At the rev-vdW-DF2 level, cubic TiAg intermetallic (space group No. 227) shows a net spin moment of 0.65 μB/atom.
At the LDA level, Hg2Cd2S3Te (space group P4mm) (remark: doubtful: it includes the strain energy of another functional's geometry) shows an enthalpy of formation of -0.30 eV/atom.
At the r²SCAN level, triclinic C$_{4}$N$_{5}$S$_{3}$ (space group No. 2) (pressure: 2 GPa) shows a mean density of states in a window of roughly ±0.4 eV centred on E$_{F}$ of 0.161 states/eV per atom.
According to CHGNet 0.3.0 (machine-learned potential), triple perovskite barium nickel niobate (uniaxial strain ∥ [11$\bar{2}$0]: -2.25%) has a strain energy of 3.524 meV/atom and a σ (uniaxial, tension positive) of -3.576 GPa.
According to PBEsol, SnGeSc4Se8 (space group R3m) has a directional harmonic mean hole mass ⟨1/m$_{h}$*⟩⁻¹ of 0.743 mₑ.
According to r²SCAN+D3(BJ), triclinic C$_{16}$H$_{24}$B$_{2}$P$_{2}$ (space group No. 2) (pressure: 1 GPa) has a directional harmonic mean hole mass ⟨1/m$_{h}$*⟩⁻¹ of 1.749 mₑ.
According to OFR2, tetragonal MnPd intermetallic (space group No. 123) (pressure: 12 GPa) (remark: not the ground state) has a mean density of states in a window of roughly ±0.2 eV centred on E$_{F}$ of 0.377 states/eV per atom, an average band velocity magnitude at E$_{F}$ of 6.552 10⁵ m/s, a spin polarisation near the Fermi level of -27.99 % and a highest spin magnetic moment among all atomic sites of 3.894 Bohr magnetons. When MnPd (CuAuI type, P4/mmm) at ambient pressure is measured, the ordered moment is 4.4 μB (for Mn, 298 K, neutron diffraction).
According to B3PW91, orthorhombic ordered GaP$_{0.25}$As$_{0.75}$ (space group No. 38) has a theoretical direct gap E$_{g}$,dir of 1.840 eV. Measurements on GaP0.25As0.75 (alloy, F-43m) find a band gap of 1.72 eV (film, photoluminescence).
At the MS2 level, rhombohedral ordered W$_{0.5}$Mo$_{0.5}$O$_{3}$ (space group No. 160) (-1.5% biaxial strain parallel to (0001), zero out-of-plane strain) (remark: doubtful) shows a directional harmonic mean hole mass ⟨1/m$_{h}$*⟩⁻¹ of 1.637 mₑ.
According to PBEsol+D3(BJ), triclinic C$_{48}$H$_{20}$Cl$_{4}$ (space group No. 2) has a theoretical E$_{gap}$ of 2.04 eV.
According to BLYP, orthorhombic Ni$_{7}$AgCuSn$_{3}$ intermetallic (space group No. 44) (remark: doubtful: it includes the strain energy of another functional's geometry) has an enthalpy of formation of 0.16 eV/atom.
At the GLLB-SC level, trigonal AgRbSiCl$_{6}$ (space group No. 149) (pressure: 1 GPa) shows a theoretical E$_{gap}$ of 5.68 eV.
At the r²SCAN+D3(BJ) level, triclinic BiSb$_{3}$P$_{4}$S$_{4}$ (space group No. 1) shows a Voigt–Reuss–Hill shear modulus of 12.95 GPa, a Hill-averaged Young's modulus of 31.92 GPa and a Poisson's ratio ν$_{H}$ in the Hill approximation of 0.233.
At the GW (G0W0@PBE) level, rock-salt rubidium fluoride (space group No. 225) shows a theoretical E$_{gap}$ of 9.08 eV. Experimentally, it has a band gap of 10.3 eV (NaCl structure).
According to PBEsol, a nanosheet of indium monoselenide (ε = +1.6% along the shortest lattice translation, zero transverse strain) has a CBM effective mass of 0.17 mₑ.
According to r²SCAN, scheelite-type barium tungstate (space group No. 88) (under +4.5% shear between [001] and [110]) (remark: doubtful) has a directional harmonic mean hole mass ⟨1/m$_{h}$*⟩⁻¹ of 3.054 mₑ.
According to r²SCAN+D3(BJ), orthorhombic B$_{4}$N$_{2}$PAs (space group No. 25) has an onset of the high-absorption region (α ≥ 10/μm) of 1.782 eV, a reflectance at 589 nm of 30.93 %, a refractive index at a wavelength of 589 nm of 3.174, an imaginary part of the refractive index at 589 nm of 0.979, a refractive index at a wavelength of 193 nm of 2.208 and an imaginary part of the refractive index at 193 nm of 0.655.
According to PBEsol, orthorhombic lanthanum chromium carbide LaCrC$_{2}$ (space group No. 38) (pressure: 4 GPa) has an average band velocity magnitude at E$_{F}$ of 2.162 10⁵ m/s, a spin polarisation near the Fermi level of -0.28 %, a highest spin magnetic moment among all atomic sites of 1.358 Bohr magnetons, a MAE (positive for easy axis) of -0.027 meV/atom, a volumetric magnetocrystalline anisotropy K$_{mc}$ (positive for easy axis, negative for easy plane) of -0.317 MJ/m³ and an orbital moment m$_{orb}$ of the most strongly magnetic element of -0.008 Bohr magnetons.
According to DD-RSH-CAM, rhombohedral cadmium zinc selenide CdZn$_{6}$Se$_{7}$ (space group No. 160) (+1.5% equibiaxial strain in (0001)) has a theoretical direct gap E$_{g}$,dir of 2.207 eV.
At the PET-OMat-S (machine-learned potential) level, tetragonal indium copper gallium telluride InCuGa$_{2}$Te$_{4}$ (space group No. 121) shows an elastic modulus C$_{11}$ of 42.42 GPa, an elastic modulus C$_{12}$ of 35.41 GPa, an elastic modulus C$_{13}$ of 27.46 GPa, an elastic modulus C$_{33}$ of 25.01 GPa and an elastic modulus C$_{44}$ of 1.70 GPa.
According to PBEsol+SOC, Fe3Sn (space group P63/mmc) (+1% biaxial strain in the (10-10) plane) has a net spin moment of 1.65 μB/atom. In experiments on unstrained Fe3Sn (P63/mmc), the saturation moment per atom is 1.7 μB (single crystal, 2 K, SQUID magnetometry).
At the SevenNet-0 (machine-learned potential) level, trigonal lutetium indium lead chloride LuInPbCl$_{6}$ (space group No. 149) shows a lowest zone-centre optic mode frequency (negative when imaginary) of 16.44 cm^-1.
At the PBEsol level, orthorhombic zirconium niobium titanium germanide Zr$_{3}$NbTi$_{2}$Ge$_{4}$ (space group No. 38) (+0.8% equibiaxial strain in (100)) shows a cell volume per atom of 17.6 Å3/atom.
At the r²SCAN level, orthorhombic yttrium indium hafnium oxide YInHf$_{2}$O$_{7}$ (space group No. 74) (fixed YInIr$_{2}$O$_{7}$ cell) shows a Voigt–Reuss–Hill shear modulus of 101.6 GPa, a Hill-averaged Young's modulus of 270.0 GPa, a Poisson's ratio ν$_{H}$ in the Hill approximation of 0.329, a polycrystalline longitudinal sound velocity of 6.752 km s⁻¹ and a transverse acoustic velocity v$_{T}$ in polycrystalline form of 3.411 km s⁻¹.
At the rVV10 level, C18H12N2S2 (space group P-1) (at 4 GPa) shows a cell volume per atom of 8.9 Å3/atom.
According to r²SCAN, monoclinic Mg$_{6}$S$_{2}$Se$_{3}$Te (space group No. 6) has a theoretical E$_{gap}$ of 2.37 eV.
According to r²SCAN, Mg3Nb6O11 (space group P-3m1) has a theoretical E$_{gap}$ of 0.49 eV.
According to PBEsol, cubic NbHfCaNaO$_{6}$ (space group No. 216) has a CBM effective mass of 0.48 mₑ.
According to HSE06+D3(BJ), monoclinic C$_{7}$H$_{13}$ClN$_{2}$O$_{5}$ (space group No. 14) (under +1.2% shear between [001] and [010]) (remark: doubtful: the cell isn't fully relaxed) has a CBM effective mass of 3.71 mₑ.
According to PBEsol, tetragonal MnFe$_{2}$Ga intermetallic (space group No. 123) has an enthalpy of formation of -0.09 eV/atom.
According to r²SCAN, rhombohedral manganese cobalt aluminum germanide Mn$_{2}$Co$_{4}$AlGe (space group No. 166) has an a-axis length of 4.011 Å, a c lattice constant of 19.65 Å, a crystallographic density D$_{x}$ of 8.100 g/cm3 and a mean distance to the closest neighbouring atom of 2.445 Å.
According to r²SCAN+rVV10, monoclinic C$_{2}$ZnN$_{2}$Te$_{2}$ (space group No. 12) (pressure: 0.5 GPa) has a theoretical direct gap E$_{g}$,dir of 1.640 eV.